Task: estimate the r²SCAN result for Y3Co13B2 (P6/mmm).
Answer: theoretical bandgap 0.0 eV

Task: estimate the a hybrid's calculation of manganese's light (HSE06 ΔSCF on r²SCAN+U's structure, scaled to measurement) result for MgZn2S3 (Cmc21).
Answer: photon energy of Mn(II) emission 2.191 eV

Task: estimate the PBEsol result for the (041) surface of orthorhombic ThGe$_2$ (#65).
Answer: work function Φ 3.7 eV

Task: estimate the r²SCAN result for the (100) surface of tetragonal TlLa$_4$Te$_3$ (#139) (remark: on (100), next to La and Tl).
Answer: energy barrier for dissociating gaseous H$_2$ on the surface (r²SCAN) 0.585 eV, dissociation barrier of adsorbed H$_2$ (r2SCAN) 0.76 eV, transition-state (TS) energy for H$_2$ splitting at the r2SCAN level 0.58 eV and E$_{ads}$(dissociated H$_2$, adjacent fragments, r2SCAN) 0.25 eV

Task: estimate the r²SCAN+rVV10 result for monoclinic Ho$_5$SbTe$_5$ (#12).
Answer: D$_{calc}$ 7.84 g/cm^3, formation energy ΔE$_{cp}$ relative to the most competing phases 2 meV atom⁻¹ and density of states at the Fermi energy 0.30 per eV per atom

Task: estimate the r²SCAN result for the (111) surface of cubic MoZn$_7$ (#225).
Answer: surface energy γ 1.2 J m⁻²

Q: What does r²SCAN+rVV10 give for Ba2TmCl7 (No. 14)?
A: The mean atomic volume is 27 Å^3/atom.

Q: What does HSE06 give for Ag2SnSe3 (Cc)?
A: The theoretical bandgap is 1.2 eV.
Measurements on Ag2SnSe3 (phase not stated) find a band gap of 0.81 eV (293 K, photoelectric gap, photoconductivity).

Task: estimate the r²SCAN result for tetragonal GdSeF (#129).
Answer: theoretical bandgap 1.4 eV

Task: estimate the r²SCAN+rVV10 result for monoclinic Ag$_8$Cd$_3$AuGe$_4$Te$_{12}$Se$_4$ (#8).
Answer: mean atomic volume 30 Å^3/atom

Q: What does r²SCAN give for cubic LaLuIr$_4$ (#216)?
A: The mean atomic volume is 18 Å^3/atom.

Task: estimate the r²SCAN result for tetragonal Zr$_5$BN$_4$ (#87) (remark: 94% if the elements aren't told apart).
Answer: surface area fraction of the dominant form on the equilibrium crystal shape 60.7 %

Q: What does LDA give for the (001) surface of B19 MoIr?
A: The surface energy γ is 3.0 J m⁻².

Q: What does r²SCAN+rVV10 give for Zn5Se4S (R3m)?
A: The theoretical E$_g$^dir is 1.87 eV.
Experiment gives ZnS0.2Se0.8 (P63mc) a band gap of 2.84 eV (nanostructure, UV-vis absorption edge).

Task: estimate the r²SCAN+D4 result for monoclinic Cd(C$_4$H$_4$N$_2$)(SCN)$_2$ (#11).
Answer: rigidity modulus 6 GPa and Young's modulus 15 GPa

Task: estimate the a hydrogen-like model (on r²SCAN+rVV10's band mass) result for an interstitial Zn atom in tetragonal MgHg$_2$CdTe$_4$ (#121) (remark: a hydrogen-like estimate).
Answer: donor ionisation energy (E$_C$ − E$_D$) 0.01 eV and depth of the defect's deepest level from the nearer band edge 0.02 eV

Task: estimate the r²SCAN+rVV10 result for a neutral W vacancy in Zr3WN6 (Cmc21) (W-rich).
Answer: energy of formation 5.6 eV

Q: What does r²SCAN give for a neutral vacant N site in monoclinic CaHf$_4$N$_6$ (#12) (in the nitrogen-rich limit)?
A: The energy of formation is 3.5 eV.

Q: What does the study of adsorption in HSE06+D4 (starting from r²SCAN's structures) give for the (11$\bar{2}$1) surface of hexagonal SmMgAu (#189) (remark: on one of two sides that nearly tie)?
A: The energy of adsorption of CO from the D4-corrected HSE06 hybrid functional is -1.48 eV and the E$_{ads}$(H) − E$_{ads}$(CO) (HSE06+D4) is 0.41 eV.

Q: What does r²SCAN give for palmierite-type Pb$_3$V$_2$O$_8$?
A: The magnetic moment per atom is 0.0 μ_B/atom.

Q: What does BEEF-vdW, on RPBE's structures give for the (10$\bar{1}$1) surface of rhombohedral Ti$_3$Nb$_3$Sn$_2$ (#155)?
A: The adsorption energy ΔE_H calculated with the BEEF-vdW functional is -0.99 eV, the OH adsorption energy (BEEF-vdW) is -2.32 eV and the difference in adsorption energies (H minus OH) at the BEEF-vdW level is 1.33 eV.

Task: estimate the r²SCAN result for orthorhombic BaW$_2$O$_6$(TeO$_3$) (#62).
Answer: formation enthalpy -2.3 eV atom⁻¹

Q: What does r²SCAN give for orthorhombic Zr$_2$Co$_2$Zn (#71)?
A: The highest magnetic moment on any atom is 0.93 μB, the saturation magnetization is 0.00 T, the magnitude of the spin polarisation P at the Fermi energy is 0.00 % and the energy of the lowest non-ferromagnetic order relative to the ferromagnetic state is -7 meV per magnetic atom.

Task: estimate the r²SCAN result for B2 SrCd.
Answer: formation enthalpy -0.3 eV atom⁻¹